## w-BAs, (0001)-plane biaxial strain: +2.4%
PBEsol results
volume: 14.2 Å³/atom
measured: unstrained BAs (F-43m): volume = 13.63 Å³/atom (diffraction)

## ordered Ta0.25Nb0.75 in #225
PBE results
remark: without LO-TO splitting
top optical phonon: 200 cm-1

## orthorhombic ZnGeN2
PBE results
density: 5.875 g/cm³
mean distance to the nearest neighbour: 1.920 Å
lattice constant a: 5.510 Å
lattice constant b: 6.492 Å
lattice constant c: 5.248 Å
mean distance from the Ge site to its 4 nearest neighbours: 1.884 Å
measured: a = 6.45, b = 5.462, c = 5.193 Å (ordered orthorhombic, wurtzite-derived, powder X-ray diffraction, on the paper's own axes)

## Ba3Al2Si2 in Immm, -0.5% biaxial strain in the (001) plane
PET-OMAD-S (machine-learned potential) results
energy relative to the unstrained cell: 0.397 meV/atom
mean in-plane stress, positive in tension: -0.416 GPa

## Ca2FeGe2O7 in #113
PBE+U results
volume: 14.5 Å³/atom

## oP10-CrB4
PBE results
volume: 7.4 Å³/atom
measured: CrB4 (Immm): volume = 7.45 Å³/atom (diffraction)

## ZrTiO4 in Cmmm, -1.6% biaxial strain in the (100) plane
PBE results
volume: 11.6 Å³/atom

## Fe4Co5Pt in #65, +0.5% uniaxial deformation along [001]
LDA results
net moment: 1.92 μB/atom

## Hf2Zr4CB5 in #156
SevenNet-0 (machine-learned potential) results
remark: without LO-TO splitting
top optical phonon: 584 cm-1

## Sr4As2O in #139, +3% axial strain along [110] at fixed cross-section
LDA results
computed band gap: 1.03 eV

## VSnO4 in #65, +3.6% shear deformation between [100] and [001]
PBE+U results
net moment: 0.17 μB/atom

## Sr4BiSb in Fmm2
MACE-MPA-0 (machine-learned potential) results
volume: 38.7 Å³/atom